DFT results

According to revPBE, T′-La<sub>2</sub>PdO<sub>4</sub> (I4/mmm) (at 2 GPa) (remark: doubtful) has a DOS near E<sub>F</sub> (about ±0.2 eV) of 0.363 states/eV per atom. When unstrained Ni2P (P-62m) is measured, the volume is 11.17 Å³/atom (diffraction). At the PBE level, Ni<sub>2</sub>P (P-62m) (-3.6% uniaxial strain along [0001]) shows an atomic volume of 11.1 Å³/atom. According to PBE+D3(BJ), ordered InTe<sub>0.25</sub>Se<sub>0.5</sub>S<sub>0.25</sub> (P3m1) has a compression modulus of 26 GPa. According to r²SCAN, Ni8GeSi7 (Pm) (+3% biaxial strain in the (100) plane, other dimensions held) has an average nearest-neighbor distance of 2.304 Å, a min. Ni–1NN distance of 2.289 Å and a maximum distance from Ni to its first-shell neighbors of 2.902 Å. At the PBEsol level, ordered Hg<sub>0.5</sub>Zn<sub>0.5</sub>Te (R3m) (-1.2% biaxial strain in the (0001) plane) (remark: without LO-TO splitting) shows a top zone-centre optical mode of 176 1/cm. At the PET-MAD-S 1.6 (machine-learned potential) level, MoSSe (P-3m1) (remark: doubtful: it includes the strain energy of another functional's geometry) shows a heat of formation of -0.85 eV per atom. At the PBE level, ordered Ca<sub>0.5</sub>Sr<sub>0.5</sub>ZrO<sub>3</sub> (Amm2) shows an atomic volume of 14.4 Å³/atom. At the LDA level, CuO (P4<sub>2</sub>/mmc) (+1% biaxial strain in the (001) plane) shows a DOS near E<sub>F</sub> (about ±0.2 eV) of 0.550 states/eV per atom, a mean magnitude of the group velocity on the Fermi surface of 3.025 10⁵ m/s, a strain energy of 1.123 meV/atom and a mean in-plane stress σ<sub>∥</sub> (positive = tensile) of 2.093 GPa.